orthorhombic Ga2S2Se (space group Imm2), -1.2% (100) biaxial strain by PET-MAD-S 1.6 (machine-learned potential) -> energy relative to the unstrained cell 1.757 meV/atom, mean in-plane stress, positive in tension -1.064 GPa
AuSn2 (space group I4/mmm), -1.2% biaxial strain in the (001) plane by GGA-PBEsol -> lattice constant a 3.224 Å, lattice constant c 13.08 Å, density 10.61 g/cm³, mean distance to the nearest neighbour 2.980 Å, shortest distance from Au to its first shell of neighbours 2.980 Å, longest distance from Au to its first shell of neighbours 3.224 Å; vs expt.: unstrained AuSn2 (ε, orthorhombic, Pbca): density 10.07 g/cm³
trigonal Cd5ZnS3Se3 (space group P3m1), (0001)-plane biaxial strain: +1%, cell clamped out of plane by HSE06@PBE -> theoretical smallest direct gap 1.473 eV
tetragonal Mn2GaAl2Si (space group P4mm) by GGA-PBE -> density 4.995 g/cm³, mean distance to the nearest neighbour 2.496 Å, lattice constant a 3.818 Å, lattice constant c 5.968 Å, mean distance from the Si site to its 9 nearest neighbours 2.580 Å
tetragonal SrAu2As2 (space group P4/nmm) by GGA-PBEsol -> volume 21.6 Å³/atom
cubic SrSnO3 (space group Pm-3m), at 4 GPa by WC (remark: doubtful) -> hole mass (harmonic mean over directions) 0.985 m_e
orthorhombic ordered RbAg4Te1.5Se1.5 (space group Pmm2) by GGA-PBEsol -> volume 25.1 Å³/atom
hexagonal Tl3ClBr2 (space group P-6m2), +2.4% (0001) biaxial strain by PET-MAD-S 1.6 (machine-learned potential) (remark: without LO-TO splitting) -> highest zone-center phonon frequency 131 cm-1
rhombohedral VNi2AlO6 (space group R3) by HSE -> net magnetic moment 0.40 μB/atom
AgAlTe2 (space group R3m) by DFT-LDA -> volume 24.0 Å³/atom; vs expt.: AgAlTe2 (I-42d): volume 29.31 Å³/atom (diffraction)
orthorhombic ZrRuCo5Ge6 (space group Cmm2) by GGA-PBE -> volume 13.9 Å³/atom
CsCl-type MgRh (space group Pm-3m) by GGA-PBE -> Drude plasma energy (mean over directions) 6.766 eV, resistivity times mean free path, ρλ (mean over directions) 7.948 10⁻¹⁶ Ω m²